DFT results

According to HSE06, Rb₂SrCdBi₂ [#115] has an E_form of -0.62 eV per atom. According to PET-OMat-S (machine-learned potential), HfTiRuFe [#99] (remark: without LO-TO splitting) has an ω_max(Γ) of 306 1/cm. At the r2SCAN level, Cu₅Sn [#65] (remark: doubtful: it includes the strain energy of another functional's geometry) shows an E_form of 0.05 eV per atom. According to HSE06, NaLi₂AcBi₂ [#164] has an atomic volume of 27.1 Å³/atom. According to r2SCAN, In₂S₃ [#8] (remark: doubtful) has a reciprocal of the direction-averaged inverse hole effective mass of 1.464 m0. According to PBEsol, Cd₂Pb₂Sb₃P [#5] (cell parameters taken from Cd₂Ge₂Sb₃P) has a computed band gap E_g of 0.00 eV. According to HSE06, Mn3Al2B2 [Cmmm] (no spin) (remark: doubtful: it includes the strain energy of another functional's geometry) has an energy referenced to the solution from a ferromagnetic initial guess of 507.7 meV per Mn atom. According to SevenNet-0 (machine-learned potential), Hf₂Nb₃MoN₆ [#38] has a softest optical mode frequency at q = 0 (negative if unstable) of 43.93 1/cm. At the HSE06 level, Cd₅Mg₂Se₂Te₅ [#160] shows a computed band gap E_g of 1.39 eV. According to MACE-MPA-0 (machine-learned potential), BaAl₂NbO₆ [#121] has an E_form of -2.68 eV per atom. According to rVV10, C₂I₄O₂Pt₂ [#15] has an atomic volume of 28.3 Å³/atom. According to LDA, orthorhombic Mo₂C has a DOS within ~0.4 eV of E_F of 0.575 states/eV per atom. At the PBEsol level, Ag₇Pd₂Sn₂Sb [#164] (at a pressure of 12 GPa) shows a unit-cell edge length a of 4.508 angstrom, a c-axis lattice parameter of 11.12 angstrom, a calculated density of 11.26 g cm⁻³, an average nearest-neighbor distance ⟨d_NN⟩ of 2.746 angstrom and a mean distance between the palladium site and the 8 closest atoms of 2.760 angstrom. According to SevenNet-0 (machine-learned potential), TaIrCo₆ [#123] has an atomic volume of 11.7 Å³/atom. At the r²SCAN+D3(BJ) level, WSBr4 [P-1] shows an optical absorption threshold at 10 per micron of 1.749 eV, a power reflection coefficient at 589 nm of 28.95 %, a real part of the complex refractive index at 589 nm of 2.893, an optical extinction coefficient at a wavelength of 589 nm of 1.063, a real part of the complex refractive index at 193 nm of 1.981 and an optical extinction coefficient at a wavelength of 193 nm of 0.868. According to r2SCAN, Pb₃MgSe₄ [#166] has a reciprocal of the direction-averaged inverse hole effective mass of 0.176 m0. At the LDA level, CaLi₂Al [#194] shows a DOS within ~0.2 eV of E_F of 0.565 states/eV per atom. According to GLLB-SC, Sc₂CF₂ [#166] (under +2.25% shear between [112̄0] and [0001]) (remark: doubtful) has a reciprocal of the direction-averaged inverse hole effective mass of 1.227 m0. According to PBEsol, Li4TiS4 [I-42m] has a m_e* of 1.03 m0. At the SCAN+rVV10 level, Ir₄HgTl₃ [#123] shows an atomic volume of 17.2 Å³/atom. According to rMS-RPBEl, Ba₄AsTe₃ [#221] has an atomic volume of 43.7 Å³/atom. At the LAK level, Na₂ScBiSe₂S₂ [#10] ((001) in-plane biaxial strain of +1%) shows an optical absorption threshold at 10 per micron of 2.822 eV, a power reflection coefficient at 589 nm of 24.88 %, a real part of the complex refractive index at 589 nm of 2.990, an optical extinction coefficient at a wavelength of 589 nm of 0.000, a real part of the complex refractive index at 193 nm of 0.925 and an optical extinction coefficient at a wavelength of 193 nm of 1.934. According to MS2, SrMgYTaO₆ [#216] has a reciprocal of the direction-averaged inverse hole effective mass of 1.125 m0. According to GAM, ScIn₃AlN₅ [#44] has an atomic volume of 14.8 Å³/atom. At the HSE06@PBE level, In3GaP4 [Amm2] shows a computed minimum direct energy gap of 1.271 eV. As measured, In0.75Ga0.25P (P63mc) has a band gap of 1.6 eV (nanostructure, 10 K, photoluminescence assigned to band-to-band emission). According to PBEsol+SOC, CsCl-type MnPd ((001) in-plane biaxial strain of -2.4%) (remark: not the ground state) has a net spin moment of 2.22 μ_B/atom. At the r2SCAN level, Sr₂FeCuO₄ [#12] (at a pressure of 4.5 GPa) shows a net spin moment of 0.00 μ_B/atom. At the PBEsol level, Pd3Au2Ga2 [C2/m] shows an incompressibility of 142 GPa. At the r2SCAN level, Ag₃Cu₃Pt [#63] shows a computed band gap E_g of 0.00 eV. According to r2SCAN, Ta6CrOsRu4 [Immm] (at 3 GPa) has a DOS within ~0.4 eV of E_F of 0.815 states/eV per atom. According to HSE06, MnHg₃Se₄ [#215] (remark: doubtful) has a computed band gap E_g of 0.26 eV. According to r²SCAN+D3(BJ), H₆SeSBr₂ [#160] ((0001) in-plane biaxial strain of -0.5%) (remark: doubtful: it relaxed to a cell whose proportions differ from the given one's by over 8%) has an atomic volume of 15.5 Å³/atom.